DFT results

- Hf₂Ni₃Si₄ [No. 64], +3% biaxial strain in the (001) plane: r²SCAN density of states within about 0.4 eV of the Fermi level 0.391 states/eV per atom, mean in-plane stress, positive in tension 9.353 GPa
- MoTe₂, atomically thin sheet: HSE theoretical band gap 1.57 eV
- Co₃NiSi₈ [No. 47], +4.5% uniaxial strain along [100], other dimensions held: GGA-PBE density of states within about 0.4 eV of the Fermi level 0.306 states/eV per atom, uniaxial stress, positive in tension 11.52 GPa
- TiO₂ [No. 152]: PET-OMat-S (machine-learned potential) volume 20.2 Å³ per atom [experiment: TiO2 (P42/mnm): volume 10.41 Å³/atom (diffraction)]
- In₂GaN₃ [No. 156]: GGA-PBEsol (remark: doubtful: the gap is so narrow that the bands may be crossed or inverted) theoretical band gap 0.02 eV
- Tl4PbTe3 [I4/mcm]: r²SCAN energy of formation -0.41 eV per atom
- ε-FeSi [P213], -1.6% uniaxial strain along [111]: GGA-PBEsol energy relative to the unstrained cell 3.594 meV/atom, uniaxial stress, positive in tension -6.684 GPa
- ordered In₀.₅Al₀.₅P₀.₅As₀.₅ [No. 25], +1% uniaxial strain along [001]: GGA-PBEsol (remark: doubtful) mean electronic relative permittivity 10.69, long-wavelength refractive index (mean over directions) 3.269
- BaCaTi2O6 [Fm-3m]: WC theoretical smallest direct gap 1.776 eV
- MgCd₃Zn₂S₆ [No. 156], +2% biaxial strain in the (0001) plane, other dimensions held: GGA-PBE mean electron mass 0.16 electron masses
- SnGeSe2 [Pmn21], +1.2% biaxial strain in the (010) plane: DFT-LDA theoretical band gap 0.46 eV
- Ta7TiC8 [Pmmm]: GGA-PBE longest distance from C to its first shell of neighbours 2.242 Å
- InGaS2, sheet, -1% biaxial strain in its plane: optB86b-vdW (remark: doubtful) hole mass (harmonic mean over directions) 3.181 m_e
- PbSnPAs [No. 160]: rev-vdW-DF2 lattice constant a 4.089 Å, lattice constant c 26.79 Å, density 5.545 g/cm³, mean distance to the nearest neighbour 2.649 Å
- NbBi [No. 109], +1.6% biaxial strain in the (001) plane: GGA-PBE strain normal to the (001) plane -1.648 %
- HfTiCSi [Pmn21], +1.2% biaxial strain in the (001) plane: SCAN density of states within about 0.2 eV of the Fermi level 0.458 states/eV per atom, energy relative to the unstrained cell 4.549 meV/atom, mean in-plane stress, positive in tension 4.241 GPa
- ordered Ga₀.₅Al₀.₅P₀.₅Sb₀.₅ [No. 160], -2.25% biaxial strain in the (0001) plane: rSCAN (remark: doubtful: the average over energy may be far from the value at the Fermi level itself, and can even change the other way) density of states within about 0.2 eV of the Fermi level 0.014 states/eV per atom
- ordered Cd₀.₅Mg₀.₅S₀.₅Se₀.₅ [No. 156]: GGA-PBEsol energy of formation -0.93 eV per atom
- ordered Cu₃Sn₀.₅Si₀.₅ [No. 25]: PET-OMAD-S (machine-learned potential) (remark: without LO-TO splitting) top optical phonon 273 cm⁻¹
- Bi2CrIrO6 [P4mm]: GGA-PBEsol largest spin moment on one atom 2.624 μB
- Ba₄PbSn₅O₁₅ [No. 123]: LAK (remark: doubtful: it includes the strain energy of another functional's geometry) energy of formation -2.36 eV per atom
- FeNiCl₄ [No. 12], -1.6% uniaxial strain along [010]: rev-vdW-DF2 volume 19.9 Å³ per atom
- WCo7 [Pmm2]: DFT-LDA net moment 1.01 μB per atom
- ordered Si₀.₅Ge₀.₅ [No. 44], +1% biaxial strain in the (010) plane: GGA-PBEsol mean electron mass 0.25 electron masses